DFT results

With r2SCAN, we obtain for the Lu3As5O12(1-10) surface (P1, No. 1) (same facet, different termination) (remark: perhaps lowered by a distortion) a surface energy per unit area of 0.98 J m-2.

With PBE0, we obtain for Sc2Sr2O5 (Cmcm, No. 63) a formation energy per atom of -3.27 eV atom⁻¹.

Calculations on Zn2YNdAs2O2 (R3m, No. 160) with HSE06 (remark: 4f levels left out) yield a computed band gap of 1.62 eV.

With r2SCAN, we obtain for Ti35Hf12P (Amm2, No. 38) a theoretical density of 7.24 g/cm3, a formation energy with respect to competing phases of 85 meV per atom, an energy of cohesion of 5.08 eV atom⁻¹ and a total density of states (TDOS) at E_F of 0.82 per eV per atom.

With HSE06+D3, we obtain for TiSi35C36 (P3m1, No. 156) a theoretical density of 3.33 g/cm3 and a formation energy with respect to competing phases of 40 meV per atom.

Calculations on AuAg32Li7F40 (P1, No. 1) with r2SCAN yield a net spin moment of 0.00 μB per atom.

With r2SCAN+rVV10, we obtain for high-temperature monoclinic bismuth(III) phosphate a bulk elastic modulus of 73 GPa. In experiments on BiPO4 (monazite-type monoclinic (phase II), P21/c), the bulk modulus is 101 GPa (300 K, high-pressure powder XRD).

With r2SCAN, we obtain for K7Na (Fm-3m) a theoretical density of 0.86 g/cm3, a formation energy with respect to competing phases of 17 meV per atom, an energy of cohesion of 0.87 eV atom⁻¹ and a total density of states (TDOS) at E_F of 0.74 per eV per atom.

With r2SCAN, we obtain for Ag8Ru8O27 (Pm) a net spin moment of 0.03 μB per atom.

With r2SCAN+D4, we obtain for LiB2C2 (R-3m, No. 166) a theoretical density of 2.10 g/cm3, a formation energy with respect to competing phases of 272 meV per atom and a total density of states (TDOS) at E_F of 0.24 per eV per atom.

With r2SCAN, we obtain for KCu4TeS2 (P4/mmm) an atomic volume of 18.9 Å3/atom.

With r2SCAN, we obtain for MgDy2SiO6 (P21/c, No. 14) a theoretical density of 7.64 g/cm3.

Calculations on the Pd3B2(11-23) surface (R-3c, No. 167) with r2SCAN yield an electron work function of 5.22 eV.

With PBEsol, we obtain for a neutral O vacancy in Bi4Ti9O18 (P-1) a ΔM_tot per vacancy of 0.00 Bohr magnetons.

Calculations on MoAs (molybdenum monoarsenide) (P-6m2, No. 187) with r2SCAN yield a theoretical density of 8.79 g/cm3, a formation energy with respect to competing phases of 38 meV per atom, an energy of cohesion of 4.52 eV atom⁻¹ and a total density of states (TDOS) at E_F of 0.42 per eV per atom.

Calculations on In3AgAs2S2 (P-4m2, No. 115) with HSE06+D3 yield a computed band gap of 0.79 eV.

With r2SCAN+rVV10, we obtain for MgCa2Te3 (C2/m, No. 12) a net spin moment of 0.00 μB per atom.

With r2SCAN+U, we obtain for Ni2Al2O9As2 (P-1, No. 2) a maximum on-site magnetic moment of 1.71 Bohr magnetons, a spontaneous magnetization of 0.00 T and a lowest energy among non-FM spin configurations, referenced to FM of -4 meV per magnetic atom.

With r2SCAN, we obtain for CsCl-type ZnRh an atomic volume of 13.3 Å3/atom.

Calculations on HgRa3Na2As2S2 (P-3m1, No. 164) with r2SCAN yield a net spin moment of 0.00 μB per atom.

With r2SCAN+rVV10, we obtain for GeSi19C20 (Pm, No. 6) a bulk elastic modulus of 228 GPa.

Calculations on YZrBi (I4/mmm) with r2SCAN+rVV10 yield a shear modulus of 43 GPa and a Young's modulus of elasticity of 109 GPa.

With r2SCAN, we obtain for MgC2 (magnesium dicarbide) (P42/mnm, No. 136) a computed minimum vertical gap between the valence and conduction bands of 3.27 eV.

Calculations on the Sn4LaTe2(0001) surface (P-3m1, No. 164) with r2SCAN yield an electron work function of 6.22 eV.

Calculations on BeZnSe2 (Pmc21, No. 26) (carriers: holes) with full matrix elements in PBEsol, on HSE06's bands yield a hole mobility calculated with full matrix elements of 110 cm² V⁻¹ s⁻¹.

Calculations on W6GdLa3O24 (P1, No. 1) with r2SCAN yield an atomic volume of 14.9 Å3/atom.

Calculations on beta-indium(II) selenide with r2SCAN+rVV10 yield a theoretical density of 5.47 g/cm3, a formation energy with respect to competing phases of -42 meV per atom and an energy of cohesion of 3.32 eV atom⁻¹. When it is measured, the density is 5.55 g/cm³ (hexagonal).

Calculations on HfAlLi3O5 (Cm, No. 8) with r2SCAN yield a theoretical density of 5.56 g/cm3 and an energy of cohesion of 5.84 eV atom⁻¹.

With band alignment (HSE06, as a correction to r2SCAN+rVV10), we obtain for the (010) facet of GaOCl (gallium oxide chloride) (Pca21, No. 29) (against: GaAs) a HSE06 conduction band offset relative to GaAs for the most stable surface of -0.97 eV, a hybrid-functional (HSE06) hole barrier ΔE_v from GaAs for the most stable surface of 3.70 eV and a barrier height min(Φ_e, Φ_h) from GaAs at the HSE06 level of -0.97 eV.

With HSE06, we obtain for Co2V2O7 (cobalt(II) pyrovanadate) (P-1, No. 2) a computed band gap of 2.46 eV.

Calculations on SrGeN2 (I-42d, No. 122) with PBEsol yield a formation energy per atom of -0.67 eV atom⁻¹.

Calculations on Pb5Au3Ni2Y5 (Imm2, No. 44) with r2SCAN yield an atomic volume of 24.8 Å3/atom.